At the r2SCAN level, ReGa26As27 in F-43m shows a volume of 22.7 Å³ per atom. According to r2SCAN, rhombohedral Al4CdSb4S in R3m, rhombohedral has a volume of 28.6 Å³ per atom. According to r2SCAN+U, rhombohedral strontium fluorosilicate in R-3m, rhombohedral has a volume of 11.6 Å³ per atom. According to r2SCAN, La3HgN in C2/m has a volume of 26.6 Å³ per atom. According to r2SCAN, orthorhombic InNb4Ti in Cmmm, orthorhombic has a volume of 18.2 Å³ per atom. At the r2SCAN+rVV10 level, As2S3 in Pnma (no spin) shows a volume of 22.0 Å³ per atom. When As2S3 (P21/c) is measured, the volume is 23.14 Å³/atom (diffraction). At the r2SCAN level, Na3AgSe2 in Ibam shows a volume of 24.5 Å³ per atom. According to r2SCAN+rVV10, rhombohedral SnInPd3Se2 in R-3m, rhombohedral has a volume of 19.6 Å³ per atom. At the r2SCAN+rVV10 level, monoclinic lithium dysprosium double tungstate in P2/c, monoclinic shows a volume of 11.9 Å³ per atom. At the r2SCANh level, monoclinic W12Zn11CdO48 in C2, monoclinic shows a volume of 11.0 Å³ per atom. According to r2SCAN, monoclinic IrThH3 in P21/m, monoclinic has a volume of 11.3 Å³ per atom. According to r2SCAN+rVV10, triclinic KSnSO4F in P-1, triclinic has a volume of 15.8 Å³ per atom. When it is measured, the volume is 16.49 Å³/atom (diffraction). At the r2SCAN+U level, monoclinic W12VSc11O48 in P2/m, monoclinic shows a volume of 11.6 Å³ per atom. According to r2SCAN, Ba6NpO8 in Fm-3m has a volume of 21.6 Å³ per atom. At the r2SCAN level, orthorhombic Cr2SiB2 in Cmmm, orthorhombic shows a volume of 8.8 Å³ per atom. At the B3LYP level, monoclinic ordered Hg0.0625Zn0.9375O in Cm, monoclinic shows a volume of 12.6 Å³ per atom. At the r2SCAN level, monoclinic Co2Fe15Sm2 in Cm, monoclinic shows a volume of 13.8 Å³ per atom. According to r2SCAN, trigonal Ti16N in P-3m1, trigonal (spin-restricted) has a volume of 16.5 Å³ per atom. According to r2SCANh, Cd12Zn3SnS16 in I-43m has a volume of 24.5 Å³ per atom. According to r2SCAN, Li2Ga3SbO8 in P4332 has a volume of 10.5 Å³ per atom. At the r2SCAN+rVV10 level, monoclinic MnGe2Se4 in P21/m, monoclinic shows a volume of 25.0 Å³ per atom. At the r2SCAN+rVV10 level, monoclinic SnZnAg2Se2S2 in C2, monoclinic shows a volume of 24.1 Å³ per atom. At the r2SCAN level, orthorhombic Al4PbCaO8 in Imm2, orthorhombic shows a volume of 12.8 Å³ per atom. According to r2SCAN+rVV10, stannite-type SnHgCu2Se4 has a volume of 24.3 Å³ per atom. Experimentally, SnHgCu2Se4 (I-42m) has a volume of 24.25 Å³/atom (diffraction). At the r2SCAN+rVV10 level, hexagonal IrSb in P63/mmc, hexagonal shows a volume of 19.4 Å³ per atom. According to r2SCAN, tetragonal Al2Mn in I4/mmm, tetragonal (spin-restricted) has a volume of 12.9 Å³ per atom. According to r2SCAN, hexagonal AuLaSb in P63/mmc, hexagonal has a volume of 27.1 Å³ per atom. In the lab, AuLaSb (P63/mmc) shows a volume of 26.13 Å³/atom (295 K, diffraction). According to r2SCAN+rVV10, monoclinic Cd2Si2BiP3 in C2, monoclinic has a volume of 23.5 Å³ per atom. According to r2SCAN, hexagonal Zr2GeTe in P63/mmc, hexagonal has a volume of 23.7 Å³ per atom. According to r2SCANh, tetragonal ordered Zn2Ge0.125Si0.875O4 in I-4, tetragonal has a volume of 11.3 Å³ per atom. According to r2SCAN, rhombohedral SnAlPd4Mn2 in R-3m, rhombohedral has a volume of 15.4 Å³ per atom. According to r2SCAN, tetragonal PbPd2Ce2 in P4/mbm, tetragonal has a volume of 24.4 Å³ per atom. When it is measured, the volume is 24.20 Å³/atom (diffraction).